Compound, Symmetry, Case, Theory, Remark, Result, lab value
tetragonal ZnAl2Si(211) surface, P4/mmm, -, r²SCAN+rVV10, -, workfunction 4.23 eV, -
hexagonal Ta2SnC, P6_3/mmc, -, r2SCAN, -, V/N 15.7 Å^3/atom, -
Föppl-structure lithium peroxide, -, -, HSE06, -, V/N 8.0 Å^3/atom, volume 8.47 Å³/atom (diffraction)
BaLa2MnS5, I4/mcm, -, r2SCAN, -, calculated density 4.71 g/cm³; energy relative to competing phases -16 meV per atom; cohesive energy 5.31 eV atom⁻¹, -
rhombohedral Sc2Zr5O13(3-1-21) surface, R3, -, r2SCAN, -, surface energy σ 1.33 J m-2, -
hexagonal RbY3Te4, P6_3/mmc, -, r²SCAN+rVV10, -, transparency bandwidth above the lowest plasmon energy 0.17 eV; bandwidth of hyperbolic dispersion 0.53 eV; C*ab 19; lightness index L* 45; CIELAB red–green component 2; CIE 1976 colour parameter b* -19, -
rhombohedral Ca2Hf7O16, R-3, -, HSE06, -, formation enthalpy -3.57 eV atom⁻¹, -
tetragonal CaRu2Ge2, I4/mmm, -, r2SCAN, -, theoretical band gap 0.00 eV, -
C15b MgCu4Sn, -, -, "r²SCAN, from the optical spectrum", -, ħω_p (Drude) 4.28 eV, -
trigonal Hf6CO2, P-31m, -, r2SCAN, -, V/N 15.6 Å^3/atom, -
ilmenite-type CuVO3, R-3, -, r²SCAN+rVV10, -, compression modulus 178 GPa, -
triclinic ZnV13O18, P1, "gap: HSE06, wavelength: 193, period: 100, width: 30, height: 150", an index that was given by hand, with an index that was given by hand, wire-grid polarizer extinction ratio at 193 nm 17.7 dB; 193 nm transmittance as a wire-grid polarizer 40 %; n_film(193 nm) 2.22; film extinction coefficient at 193 nm 0.59, -